{"compound": "Na₅InS₄", "space_group": "I222", "method": "DFT-HSE06", "calculated band gap [eV]": 3.1}
{"compound": "sodium tetrathioantimonate", "space_group": "R3c", "method": "DFT-r2SCAN", "energy of formation [eV per atom]": -0.9}
{"compound": "sodium orthophosphate", "space_group": "I4̄2m", "method": "DFT-r2SCAN", "net moment [μB per atom]": 0.0}
{"compound": "Cu₂B₃S₂", "space_group": "I4/m", "method": "DFT-PBE", "bulk modulus [GPa]": 23}
{"compound": "B₃O₄F", "space_group": "Pca2₁", "method": "DFT-r2SCAN", "density [g/cm³]": 2.91, "energy above competing phases [meV/atom]": 7, "cohesive energy [eV/atom]": 6.47}
{"compound": "RbCr2Cl6", "space_group": "I-4", "method": "r2SCAN+U", "largest atomic moment [μB]": 3.38, "magnetisation [T]": 0.37, "lead of parallel spins over the best other order [meV per magnetic atom]": 5}
{"compound": "Ac₂CoMnO₆", "space_group": "C2/m", "method": "r2SCAN+U", "net moment [μB per atom]": 0.6}
{"compound": "Cs₄NiOF₄", "space_group": "P4/nmm", "method": "r2SCAN+U", "largest atomic moment [μB]": 1.67, "magnetisation [T]": 0.00, "lead of parallel spins over the best other order [meV per magnetic atom]": -20}
{"compound": "Li₃Mn₅N₄", "space_group": "Cm", "method": "DFT-r2SCAN", "calculated band gap [eV]": 0.0}
{"compound": "Sm₂Zn₇", "space_group": "Cmcm", "method": "DFT-PBE", "energy of formation [eV per atom]": -0.3}
{"compound": "RbNa₂CrO₄", "space_group": "I4̄2m", "method": "r2SCAN+U", "energy of formation [eV per atom]": -2.0}
{"compound": "Ti₂NbGa", "space_group": "F4̄3m", "method": "DFT-PBE", "density [g/cm³]": 6.38, "energy above competing phases [meV/atom]": 211, "cohesive energy [eV/atom]": 5.16, "states at Fermi level [per eV per atom]": 0.94}
{"compound": "Cs₂AgIBr₂", "space_group": "Pnma", "method": "HSEsol", "energy of formation [eV per atom]": -1.4}
{"compound": "Pt₃Ge", "space_group": "I4/mcm", "method": "DFT-r2SCAN", "density [g/cm³]": 17.88, "energy above competing phases [meV/atom]": 13, "cohesive energy [eV/atom]": 5.54, "states at Fermi level [per eV per atom]": 0.17}
{"compound": "LaNi₂P₂", "space_group": "I4/mmm", "method": "DFT-r2SCAN", "volume [Å³ per atom]": 16, "measured": "volume = 15.47 Å³/atom (diffraction)"}
{"compound": "cubic perovskite AgMgF₃", "method": "DFT-r2SCAN", "density [g/cm³]": 5.25, "energy above competing phases [meV/atom]": 15, "cohesive energy [eV/atom]": 4.20}